Computed values

| Formula | Symmetry | Case | Theory | Remark | Result | measured |
|---|---|---|---|---|---|---|
| monoclinic Fe3PtSb8 | P2/m | - | DFT (r2SCAN) | - | density 8.52 g/cm³; energy above competing phases 71 meV/atom; cohesive energy 3.40 eV/atom; states at Fermi level 0.22 per eV per atom | - |
| tetragonal CdBe4Te5 | I-4m2 | - | r2SCAN with spin-orbit coupling | - | share of Rashba's pattern in the conduction edge's spins in r2SCAN 0.00 %; valley splitting of the valence edge in r2SCAN 0.000 meV | - |
| Na3Co2SbO6 | C2/m | (131) surface | DFT (r2SCAN) | with the H2O split | adsorption energy of H2O on a metal or metalloid ion -0.88 eV; adsorption energy of CO on a metal or metalloid ion less that of H2O 0.16 eV | - |
| monoclinic InGa2As3 | Cc | Hg_In | a hydrogen-like model (on r2SCAN+rVV10's band mass) | a hydrogen-like estimate | defect's acceptor level, above the valence-band top 0.02 eV; defect's deepest level, from the nearer band edge 0.02 eV | - |
| La8CrV7O32 | P1 | (-111) surface | DFT (r2SCAN) | - | surface energy 0.55 J/m2 | - |
| tetragonal Ta4FeSi | P4/mcc | - | DFT (r2SCAN) | - | bulk modulus 219 GPa | - |
| orthorhombic FeNiSi | Pnma | double counting: fixed, kelvin: 600 | r2SCAN+DMFT at 600 K with a fixed double counting, paramagnetic | - | paramagnet's gap by DMFT 0.0 eV | - |
| orthorhombic Ga2SnO4 | Ama2 | H_i | derived from the study of a defect (r2SCAN, against HSE06's band edges), and from the study of self-trapping (r2SCAN, with the carrier's self-interaction removed) | - | cost of replacing a hole by a proton -0.07 eV | - |
| orthorhombic lead formate | P212121 | - | hybrid DFT (HSE06) | - | theoretical band gap 5.21 eV | - |
| CaAl2Si2-type BaCd2As2 | - | temperature: 300, doping: 20 | r2SCAN's bands with HSE06's correction to the gap (with spin-orbit coupling) | - | theoretical band gap with spin-orbit coupling, negative for an overlap 0.83 eV | - |
| hexagonal Cu3Ta7O19 | P63/m | - | DFT (r2SCAN) | - | net moment 0.00 μB/atom | - |
| monoclinic Mn9Co8CuAl18 | C2/m | - | DFT (r2SCAN) | - | theoretical band gap 0.00 eV | - |
| trigonal ScNi3Ga2 | P-3m1 | - | DFT (r2SCAN) | - | volume 13.5 Å³/atom | - |
| cubic dicalcium silicate | Fd-3m | - | hybrid DFT (HSE06) | - | theoretical band gap 4.02 eV | - |
| rhombohedral antimony selenide | - | - | r2SCAN+rVV10 | - | volume 27.2 Å³/atom | Sb2Se3 (Pnma): volume = 27.09 Å³/atom (diffraction) |
| tetragonal Ni3Zn | I4/mmm | - | DFT (r2SCAN) | - | energy of formation -0.11 eV/atom | - |
| tetragonal Pt3Sb(114) slab | I4/mmm | - | DFT (r2SCAN) | - | work function 5.12 eV | - |
| trigonal TbCrTeO6 | P-31c | - | r2SCAN+U | - | energy of formation -2.41 eV/atom | - |
| rhombohedral LiAu31S16 | R-3m | spin-unpolarized | B3LYP | - | density 8.73 g/cm³ | - |
| A15 Ta3Sb | - | - | DFT (r2SCAN) | - | density 15.08 g/cm³; energy above competing phases -7 meV/atom; cohesive energy 6.77 eV/atom; states at Fermi level 0.30 per eV per atom | - |
| rankinite (tricalcium disilicate) | - | B_Si | the study of a defect (r2SCAN, along one configuration coordinate) | - | width of the defect's emission band at half its height, at 300 K 0.86 eV; defect's Huang-Rhys factor 20.6 | - |
| tetragonal CeNi2Sn2(110) slab | P4/nmm | - | DFT (r2SCAN) | - | surface energy 1.36 J/m2 | - |
| orthorhombic CsLaCdSe3 | Cmcm | - | r2SCAN+rVV10 | - | volume 33.5 Å³/atom | - |
| hexagonal Ho2NiAs2 | P63/mmc | - | RPBE | −2.34 eV and −2.54 eV on other faces | adsorption energy of O by RPBE -1.56 eV | - |